DFT results

La4YAcIn2 (I4/mmm) was studied in GGA-PBEsol, where its net spin moment equals 0.00 μB per atom.

Within GGA-PBEsol, LiPtH2 (R-3m) is found to have an atomic volume of 8.4 Å3/atom.

Within r²SCAN, Dion–Jacobson CsBa2Nb3O10 is found to have a crystal density of 5.63 g/cm^3, an energy relative to competing phases of -9 meV per atom and an E_coh per atom of 6.33 eV atom⁻¹.

Within r²SCAN, Y2S3 (yttrium sulfide) (R-3c) is found to have a formation energy of -2.39 eV atom⁻¹. Measurements on Y2S3 (P21/m) find a formation enthalpy of -2.446 eV/atom (298 K).

Within r2SCAN+rVV10, from the optical spectrum, Nb6PdPt (Pm-3) is found to have a plasma frequency of the conduction electrons of 2.86 eV.

Within r2SCAN, harmonic, RbK2Ag3Bi2 (R-3m) (element: Rb) is found to have a r2SCAN-calculated lowest optical vibrational frequency at Γ (minus sign for imaginary modes) of 47 cm⁻¹, a highest q = 0 phonon frequency from the analytic part of the r2SCAN dynamical matrix of 174 cm⁻¹, a minimum r2SCAN phonon frequency at cell-doubling zone-boundary points (negative if imaginary) of 23 cm⁻¹, a phonon ω_min (r2SCAN, negative if imaginary, else 0) of 0 cm⁻¹, a highest frequency in the r²SCAN phonon dispersion of 177 cm⁻¹ and an average phonon frequency (r2SCAN) of 80 cm⁻¹.

Within r²SCAN, RhBO3 (R-3c) (temperature: 300, grain: 20) is found to have a LTC in the direction of easiest heat flow at 300 K from the phonon Boltzmann equation at the r2SCAN level of 65.61 W/(m K), an isotopically pure average lattice thermal conductivity at 300 K (r2SCAN, BTE) of 63.47 W/(m K), a τ_4ph⁻¹/τ_tot⁻¹ for heat-carrying modes (r2SCAN-BTE, T = 300 K) of 3 % and a r2SCAN BTE mean free path Λ_50 at 50% thermal conductivity accumulation at 300 K of 153.2 nm.

Within r²SCAN, Ti6RuAs (Pm-3) is found to have a formation energy of -0.43 eV atom⁻¹.

Within evGW0, cubic cesium tin bromide (Pm-3m) is found to have a theoretical band gap E_g of 1.00 eV.

Within r2SCAN, static, by perturbation theory, VO2(OH) (metavanadic acid) (Cc) is found to have a static powder SHG coefficient of 25.59 pm/V and a static SHG coefficient d for parallel polarizations in the optimal direction of 35.76 pm/V.

BaHf2S4 (P2/m) was studied in r²SCAN, where its net spin moment equals 0.00 μB per atom.

Within LDA, double perovskite K2NaAlH6 is found to have an inverse absorption coefficient α⁻¹ at 30.4 nm from time-dependent density functional theory of 52.7 nm, an inverse absorption coefficient α⁻¹ at 58.4 nm from time-dependent density functional theory of 29.1 nm, a TD-DFT reflectivity R at λ = 30.4 nm of 0.38 %, a TD-DFT reflectivity R at λ = 58.4 nm of 0.90 % and an optical penetration depth at 30.4 nm divided by that at 58.4 nm of 1.8.

rhombohedral lead zirconate (R3m) was studied in GGA-PBEsol, where its crystal density equals 7.92 g/cm^3. As measured, PbZrO3 (Pbam) has a density of 8.3 g/cm³.

HeHg2SbF6 (P-1) was studied in r2SCAN+rVV10, where its formation energy equals -1.81 eV atom⁻¹.

Within HSE06, cubic Pb2MgTeO6 is found to have a formation energy of -1.42 eV atom⁻¹.

Na5Li3O4 (P-42m) was studied in vdW-DF3-opt2, where its theoretical smallest direct gap equals 2.83 eV.

Mo3Se2S4 (C2/c) was studied in HSE06, where its theoretical smallest direct gap equals 1.58 eV.

Within r²SCAN, Sc3Ga5O12 (Ia-3d) is found to have an optical dielectric constant of 4.18, a lowest zone-center optical phonon frequency of 86 cm⁻¹, a highest Γ-point phonon frequency including LO–TO splitting of 795 cm⁻¹ and a mean wavenumber of the polar vibrational modes of 166 cm⁻¹.

ZrTc2 (Fd-3m) was studied in r²SCAN, where its atomic volume equals 17.0 Å3/atom. Experimentally, ZrTc2 (P63/mmc) has a volume of 17.01 Å³/atom (diffraction).

Within r²SCAN, RbRh2P2 (I4/mmm) is found to have an atomic volume of 21.1 Å3/atom.

Within PBE, from the optical spectrum, Lu2Sc2NH4 (P-3m1) (wavelength: 720, thickness: 10) is found to have a plasma frequency of the conduction electrons of 2.36 eV.

Within r²SCAN, Zn2InSbO6 (R3) is found to have a formation energy of -1.68 eV atom⁻¹.

TlCuCdSe2 (I-4m2) was studied in r²SCAN, where its formation energy equals -0.42 eV atom⁻¹.

Within r²SCAN, PdVS2 (P63/mmc) is found to have a net spin moment of 0.00 μB per atom.